With GGA-PBE, we obtain for a (100)-oriented surface of MnP-type NiSi (10.4 Å thick layer) a nearest-neighbor distance averaged over all atoms of 2.285 Å, a film thickness (nucleus to nucleus) of 9.455 Å and a shortest interatomic distance d_min of 2.245 Å.

With MACE-MPA-0 (machine-learned potential), we obtain for monoclinic Nb3Co3Ni5 [Cm] a GH of 97.12 GPa, a polycrystalline Young's modulus (Hill) of 254.5 GPa, a highest Γ-point phonon frequency of the simulation cell of 240.1 1/cm and a mixing energy relative to Nb3Co8 and Nb3Ni8 in the C2/m structure of -3.210 meV per atom.

Calculations on a sheet of InSbSeSTe with HSEsol yield a theoretical E_gap of 1.13 eV.

Experimentally, GaSe (R3m) has a band gap of 2.3 eV (film, doped, 3 layers, 77 K, Scanning tunnelling spectroscopy). With HSE06@PBE, we obtain for a sheet of γ-GaSe [R3m] (2 layers) a theoretical E_gap of 2.22 eV.

With rVV10, we obtain for a (11-20)-oriented surface of trigonal InGaAlAs3 [P3m1] (4.2 Å thick layer) a theoretical E_gap of 1.66 eV.

Calculations on a neutral Zn vacancy in Mg4ZnO5 [R-3m] (40-atom cell) with GGA-PBE yield an average outward movement of the atoms coordinating the defect site of 0.081 Å and a maximum host-atom displacement Δr_max of 0.095 Å.

Calculations on InB2N3 [Cm] with GGA-PBE yield an electronic DOS in a window of about ±0.4 eV centered on the Fermi energy of 0.091 states/eV per atom.

Calculations on a (100)-oriented surface of monoclinic ordered W0.6Mo0.4 [C2/m] (6.5 Å thick layer) with r²SCAN (remark: doubtful: it includes the strain energy of another functional's geometry) yield a surface energy per unit area of 3.81 J/m2.

Calculations on trigonal GeSi3C3Sn [P3m1] with GGA-PBE yield an electronic DOS in a window of about ±0.4 eV centered on the Fermi energy of 0.137 states/eV per atom.

In experiments on P3N5 (Imm2), the volume is 9.25 Å³/atom (diffraction). Calculations on gamma-P3N5 with PET-OMat-S (machine-learned potential) yield a cell volume per atom of 9.7 Å^3/atom.

Calculations on orthorhombic Fe2CoNiB2 [Fmm2] with GGA-PBEsol yield an a-axis length of 4.148 Å, a lattice constant b of 6.930 Å and a lattice constant c of 7.131 Å.

Calculations on a (110)-oriented surface of CaF2-type CoSi2 (3.8 Å thick layer) with LDA (remark: doubtful: it includes the strain energy of another functional's geometry) yield a surface energy per unit area of 2.00 J/m2.